{"compound": "ZrNbTi2Si4", "space_group": "Pmmm", "method": "GGA-PBE", "density of states within about 0.2 eV of the Fermi energy [states/eV per atom]": 0.589}
{"compound": "ordered Ga0.5Al0.5P0.75As0.25", "space_group": "R3m", "method": "MACE-MPA-0 (machine-learned potential)", "formation energy per atom [eV/atom]": -0.50}
{"compound": "Ba2LaNbO6", "space_group": "C2/m", "system": "(010) biaxial strain, ε = -0.8%", "method": "BLYP", "calculated smallest valence-to-conduction band gap at the same k-point [eV]": 3.298}
{"compound": "CdZn3SO3", "space_group": "Pm", "method": "PET-OMat-S (machine-learned potential)", "volume [Å^3/atom]": 15.6}
{"compound": "ordered Cs1.5K0.5AgSb", "space_group": "Pm", "method": "GGA-PBE", "lattice parameter along the a axis [Å]": 6.930, "lattice parameter b [Å]": 6.798, "lattice parameter c [Å]": 7.431, "ρ_calc [g/cm3]": 4.447, "average nearest-neighbour interatomic distance [Å]": 3.290, "lattice angle β of the conventional cell [degrees]": 106.9}
{"compound": "HfN", "space_group": "F-43m", "method": "optB88-vdW", "volume [Å^3/atom]": 14.7, "experiment": "HfN (Fm-3m): volume 11.53 Å³/atom (diffraction)"}
{"compound": "rhombohedral BaTiO3", "system": "(0001) biaxial strain, ε = -1%", "method": "GGA-PBE", "lattice parameter along the a axis [Å]": 5.691, "lattice parameter c [Å]": 7.116, "ρ_calc [g/cm3]": 5.820, "average nearest-neighbour interatomic distance [Å]": 2.059, "smallest first-neighbour distance of titanium [Å]": 1.874, "longest Ti bond length in the first coordination shell [Å]": 1.874, "experiment": "unstrained BaTiO3 (R3m): a = 5.654, c = 6.953 Å (diffraction); unstrained BaTiO3 (phase not stated): density 6.017 g/cm³ (annealed commercial powder, X-ray diffraction)"}
{"compound": "ordered RuGe0.25Si0.75", "space_group": "R3", "method": "HSE06@PBE", "remark": "doubtful: the step to a band edge, which was taken from another method's bands, may not hold here", "calculated smallest valence-to-conduction band gap at the same k-point [eV]": 0.349}
{"compound": "ordered CdSe0.5Te0.5", "space_group": "R-3m", "method": "GGA-PBEsol", "softest optical mode frequency at q = 0 (negative if unstable) [cm⁻¹]": 37.73}
{"compound": "CdZnSSe", "space_group": "P3m1", "system": "-1.2% biaxial strain in the (0001) plane", "method": "SevenNet-0 (machine-learned potential)", "strain-induced change in total energy [meV per atom]": 2.149, "direction-averaged in-plane stress σ_ip (positive for tension) [GPa]": -1.173}
{"compound": "AlCl3", "space_group": "C2/m", "system": "uniaxially strained by +1% along [010]", "method": "PBEsol+D3", "volume [Å^3/atom]": 21.0, "experiment": "unstrained AlCl3 (C2/m): volume 22.09 Å³/atom (diffraction)"}
{"compound": "BaAl2TiO6", "space_group": "R32", "method": "GGA-PBEsol", "remark": "without LO-TO splitting", "highest Γ-point phonon frequency [cm⁻¹]": 788}